DFT results

V2Pb (I4/mmm) by DFT (PBEsol) (remark: without LO-TO splitting) -> highest zone-center phonon frequency 261 cm-1
Bi₂S₃ (bismuth sulfide) (R-3c, rhombohedral) by SOGGA (remark: without LO-TO splitting) -> highest zone-center phonon frequency 286 cm-1
3R-MoS2 (R3m), at 1 GPa by r²SCAN+D3(BJ) (remark: without LO-TO splitting) -> highest zone-center phonon frequency 473 cm-1; vs measured: MoS2 (P63/mmc) at ambient pressure: highest zone-centre phonon = 470 cm⁻¹ (300 K, infrared reflectivity)
Ta-Nb-Ru compound Ta₂NbRu (P4/mmm, tetragonal), (100) plane strained biaxially by -2.25% by DFT (PBEsol) (remark: without LO-TO splitting) -> highest zone-center phonon frequency 270 cm-1
Nb-Ru compound Nb₃Ru (Fm-3m, cubic) by HISS (remark: without LO-TO splitting) -> highest zone-center phonon frequency 245 cm-1
HgMn3Se3Te (P3m1) by hybrid DFT (HSE06) (remark: not the ground state; without LO-TO splitting) -> highest zone-center phonon frequency 217 cm-1
A15 V₃Ir, ε_[001] = -3%, uniaxial by hybrid DFT (HSE06) (remark: without LO-TO splitting) -> highest zone-center phonon frequency 350 cm-1
scrutinyite-type SnO₂, (001) plane strained biaxially by +1.6% by DFT (r2SCAN) (remark: without LO-TO splitting) -> highest zone-center phonon frequency 720 cm-1; vs measured: unstrained SnO2 (P42/mnm): highest zone-centre phonon = 781 cm⁻¹ (Raman)
MgSbS₂Br (C2/m, monoclinic) by DFT (PBEsol) (remark: without LO-TO splitting) -> highest zone-center phonon frequency 344 cm-1
Lu-Zr compound Lu₃Zr (Pm-3m, cubic), fixed Sc₃Zr cell by hybrid DFT (HSE06) (remark: without LO-TO splitting) -> highest zone-center phonon frequency 148 cm-1
W-Ta-Nb-Ru compound WTaNbRu₃ (P4mm, tetragonal) by DFT (PBEsol) (remark: without LO-TO splitting) -> highest zone-center phonon frequency 201 cm-1
NbW (P4/nmm) by DFT (r2SCAN) (remark: without LO-TO splitting) -> highest zone-center phonon frequency 257 cm-1
Al₅P₃AsSb (R3m, rhombohedral) by DFT (r2SCAN) (remark: without LO-TO splitting) -> highest zone-center phonon frequency 454 cm-1
HgCd₄SeTe₄ (R3m, rhombohedral) by DFT (PBEsol) (remark: without LO-TO splitting) -> highest zone-center phonon frequency 180 cm-1
La₂NiZnC (lanthanum nickel zinc carbide) (P4/mmm, tetragonal) by DFT (PBEsol) (remark: without LO-TO splitting) -> highest zone-center phonon frequency 788 cm-1
Ca-Rh-Cu-Ga compound Ca₂RhCuGa (Imm2, orthorhombic) by PET-OMat-S (machine-learned potential) (remark: without LO-TO splitting) -> highest zone-center phonon frequency 219 cm-1